DFT results

At the DFT (r2SCAN) level, Sr2RhC2 (space group P-3m1) (remark: the magnetic order is undecided) shows a maximum local magnetic moment of 0.01 μ_B, a Js of 0.02 T and a magnitude of the spin polarisation P at the Fermi energy of 18 %. According to DFT (r2SCAN), Sc5Mg4 (space group I4/mmm) (remark: the magnetic order is undecided) has a maximum local magnetic moment of 0.61 μ_B, a Js of 0.00 T, a magnitude of the spin polarisation P at the Fermi energy of 0.00 % and a min(E_non-FM) − EFM of -1 meV per magnetic atom. According to DFT (r2SCAN), Fe4CoAl2 (space group I4/mmm) has a maximum local magnetic moment of 2.78 μ_B, a Js of 1.33 T, a magnitude of the spin polarisation P at the Fermi energy of 51 % and a min(E_non-FM) − EFM of 8 meV per magnetic atom. According to DFT (r2SCAN), Ba4Mo3O10 (space group I4/mmm) has a maximum local magnetic moment of 0.90 μ_B, a Js of 0.00 T and a magnitude of the spin polarisation P at the Fermi energy of 0.00 %. At the DFT (r2SCAN) level, FeRh2Se4 (space group C2/m) shows a maximum local magnetic moment of 3.25 μ_B, a Js of 0.00 T and a min(E_non-FM) − EFM of -52 meV per magnetic atom. According to r²SCAN+rVV10, MgNiBr4 (space group C2/m) has a maximum local magnetic moment of 1.55 μ_B, a Js of 0.00 T and a min(E_non-FM) − EFM of -5 meV per magnetic atom. According to DFT (r2SCAN), Fe6Al2C (space group P4/mmm) (remark: the magnetic order is undecided) has a maximum local magnetic moment of 2.70 μ_B, a Js of 0.62 T, a magnitude of the spin polarisation P at the Fermi energy of 14 % and a min(E_non-FM) − EFM of -36 meV per magnetic atom. As measured, DyVO3 (Pnma) has an ordered moment of 7.8 μB (single crystal, for Dy, 6 K, single-crystal neutron diffraction). According to DFT (r2SCAN), perovskite DyVO3 (remark: 4f moments left out; the magnetic order is undecided) has a maximum local magnetic moment of 1.50 μ_B. According to r²SCAN+U, Sr4MnTiO8 (space group Cmmm) has a maximum local magnetic moment of 2.56 μ_B, a Js of 0.00 T and a min(E_non-FM) − EFM of -9 meV per magnetic atom. At the r²SCAN+U level, SrCr3(P2O7)2 (space group P2_1/c) shows a maximum local magnetic moment of 3.17 μ_B, a Js of 0.00 T and a min(E_non-FM) − EFM of -9 meV per magnetic atom. At the DFT (r2SCAN) level, SrPrCo4P4 (space group P4/mmm) (remark: 4f moments left out; the magnetic order is undecided) shows a maximum local magnetic moment of 0.73 μ_B, a Js of 0.00 T, a magnitude of the spin polarisation P at the Fermi energy of 0.00 % and a min(E_non-FM) − EFM of -1 meV per magnetic atom. According to DFT (r2SCAN), Sr3NiOs2O9 (space group P-3m1) has a maximum local magnetic moment of 1.71 μ_B, a Js of 0.00 T and a min(E_non-FM) − EFM of -150 meV per magnetic atom. In experiments on Mn3AlC (Pm-3m), the ordered moment is 1.25 μB (perovskite type, for Mn) and the net moment is 0.72 μB/atom (extrapolated to 0 K, from the saturation magnetisation, on an induction-melted alloy). At the DFT (r2SCAN) level, Mn3AlC (space group Pm-3m) shows a maximum local magnetic moment of 2.96 μ_B, a Js of 0.00 T, a magnitude of the spin polarisation P at the Fermi energy of 0.00 % and a min(E_non-FM) − EFM of -16 meV per magnetic atom. At the DFT (r2SCAN) level, Co2Ge3O8 (space group Pmn2_1) shows a maximum local magnetic moment of 2.56 μ_B, a Js of 0.00 T and a min(E_non-FM) − EFM of -7 meV per magnetic atom. According to DFT (r2SCAN), MnFe2Ga3 (space group P4/mmm) has a maximum local magnetic moment of 3.24 μ_B, a Js of 0.00 T, a magnitude of the spin polarisation P at the Fermi energy of 0.00 % and a min(E_non-FM) − EFM of -96 meV per magnetic atom. At the r²SCAN+U level, Na2USe3 (space group C2/m) (remark: the magnetic order is undecided) shows a maximum local magnetic moment of 2.01 μ_B, a Js of 0.15 T and a min(E_non-FM) − EFM of 0.0 meV per magnetic atom. At the r²SCAN+U level, samarium chromite (space group Pnma) (remark: 4f moments left out) shows a maximum local magnetic moment of 2.38 μ_B, a Js of 0.00 T and a min(E_non-FM) − EFM of -37 meV per magnetic atom. At the DFT (r2SCAN) level, ZrNi4In (space group F-43m) (remark: the magnetic order is undecided) shows a maximum local magnetic moment of 0.08 μ_B, a Js of 0.04 T, a magnitude of the spin polarisation P at the Fermi energy of 19 % and a min(E_non-FM) − EFM of 0.0 meV per magnetic atom. According to r²SCAN+U, BaY2NiO5 (space group Immm) has a maximum local magnetic moment of 1.61 μ_B, a Js of 0.00 T and a min(E_non-FM) − EFM of -57 meV per magnetic atom. According to DFT (r2SCAN), Fe3Co4Ge2 (space group P-3m1) has a maximum local magnetic moment of 3.06 μ_B, a Js of 1.62 T, a magnitude of the spin polarisation P at the Fermi energy of 41 % and a min(E_non-FM) − EFM of 104 meV per magnetic atom. At the r²SCAN+U level, Ba3FeTa2O9 (space group P-3m1) shows a maximum local magnetic moment of 3.51 μ_B, a Js of 0.00 T and a min(E_non-FM) − EFM of -1 meV per magnetic atom. At the DFT (r2SCAN) level, YCrB4 (space group Pbam) shows a maximum local magnetic moment of 1.66 μ_B, a Js of 0.00 T, a magnitude of the spin polarisation P at the Fermi energy of 0.00 % and a min(E_non-FM) − EFM of -224 meV per magnetic atom. At the DFT (r2SCAN) level, Na5UO5 (space group C2/m) shows a maximum local magnetic moment of 0.86 μ_B, a Js of 0.00 T and a min(E_non-FM) − EFM of -3 meV per magnetic atom. At the DFT (r2SCAN) level, Zr6In2N (space group Fm-3m) (remark: the magnetic order is undecided) shows a maximum local magnetic moment of 0.06 μ_B, a Js of 0.06 T, a magnitude of the spin polarisation P at the Fermi energy of 68 % and a min(E_non-FM) − EFM of 3 meV per magnetic atom. According to DFT (r2SCAN), MnCo (space group Pm-3m) has a maximum local magnetic moment of 3.02 μ_B, a Js of 2.05 T, a magnitude of the spin polarisation P at the Fermi energy of 85 % and a min(E_non-FM) − EFM of 48 meV per magnetic atom. At the r²SCAN+U+rVV10 level, orthorhombic copper germanate shows a maximum local magnetic moment of 0.73 μ_B, a Js of 0.00 T and a min(E_non-FM) − EFM of -14 meV per magnetic atom. At the r²SCAN+rVV10 level, ZnMnAl4Se8 (space group P-4) shows a maximum local magnetic moment of 4.27 μ_B, a Js of 0.00 T and a min(E_non-FM) − EFM of -5 meV per magnetic atom. According to DFT (r2SCAN), ScNb2O6 (space group P2_1/c) (remark: the magnetic order is undecided) has a maximum local magnetic moment of 0.22 μ_B, a Js of 0.10 T, a magnitude of the spin polarisation P at the Fermi energy of 70 % and a min(E_non-FM) − EFM of 2 meV per magnetic atom. According to r²SCAN+U, Na4Fe(P3O9)2·4H2O (space group P-1) (remark: the magnetic order is undecided) has a maximum local magnetic moment of 3.49 μ_B, a Js of 0.10 T and a min(E_non-FM) − EFM of 0.0 meV per magnetic atom. At the DFT (r2SCAN) level, HfTaSe4 (space group P3m1) (remark: the magnetic order is undecided) shows a maximum local magnetic moment of 0.45 μ_B, a Js of 0.06 T, a magnitude of the spin polarisation P at the Fermi energy of 65 % and a min(E_non-FM) − EFM of -3 meV per magnetic atom. At the r²SCAN+U+rVV10 level, wolframite-type manganese molybdate shows a maximum local magnetic moment of 4.09 μ_B, a Js of 0.00 T and a min(E_non-FM) − EFM of -7 meV per magnetic atom. According to DFT (r2SCAN), LiNb2O5 (space group Cc) has a maximum local magnetic moment of 0.22 μ_B, a Js of 0.00 T and a min(E_non-FM) − EFM of -10 meV per magnetic atom.